DFT results

[r²SCAN] rock-salt ZnO, -1% uniaxial strain along [001] (remark: without LO-TO splitting): top optical phonon = 275 cm-1; vs measured: unstrained ZnO (P63mc): highest zone-centre phonon = 551.7 cm⁻¹ (single crystal, 10 K, inelastic neutron scattering)
[PBEsol] WTaSi₂C₄ (P3m1) (remark: without LO-TO splitting): top optical phonon = 785 cm-1
[r²SCAN] ZnMgSSe (P4̄m2), +1% biaxial strain in the (001) plane (remark: without LO-TO splitting): top optical phonon = 378 cm-1
[r²SCAN+D3(BJ)-ATM] Ga₃GeCN₃ (Pm), at 1.5 GPa (remark: without LO-TO splitting): top optical phonon = 766 cm-1
[PBEsol] LaRu2P2 (I4/mmm) (remark: without LO-TO splitting): top optical phonon = 388 cm-1
[HSE06] Mg2La2Pd (I4/mmm), +3% biaxial strain in the (001) plane (remark: without LO-TO splitting): top optical phonon = 207 cm-1
[HSE06+D3] Ga2PbBr6 (R3) (remark: without LO-TO splitting): top optical phonon = 314 cm-1
[r²SCAN] Ca4AsSe2Cl (I4/mmm) (remark: without LO-TO splitting): top optical phonon = 222 cm-1
[r²SCAN] Ir2CuZn (C2/m) (remark: without LO-TO splitting): top optical phonon = 252 cm-1
[r²SCAN] Ga₃GeSe₂ (Immm) (remark: without LO-TO splitting): top optical phonon = 179 cm-1
[HSE06] CdAuNiSr (R3m), +4.5% biaxial strain in the (11-20) plane (remark: without LO-TO splitting): top optical phonon = 187 cm-1
[SevenNet-l3i5 (machine-learned potential)] Cu5ZnAl2 (Cmmm) (remark: doubtful: it relaxed to a cell whose proportions differ from the given one's by over 8%; without LO-TO splitting): top optical phonon = 276 cm-1
[MACE-MPA-0 (machine-learned potential)] Ca2InSbO6 (C2/m) (remark: without LO-TO splitting): top optical phonon = 700 cm-1
[MACE-MPA-0 (machine-learned potential)] Ga₂ZnAgLa (I4̄m2) (remark: without LO-TO splitting): top optical phonon = 204 cm-1
[MACE-MPA-0 (machine-learned potential)] VYOSe₂ (C2/m), at 2.5 GPa (remark: without LO-TO splitting): top optical phonon = 428 cm-1
[PET-MAD-S 1.6 (machine-learned potential)] AuZrSrLi (F4̄3m) (remark: without LO-TO splitting): top optical phonon = 297 cm-1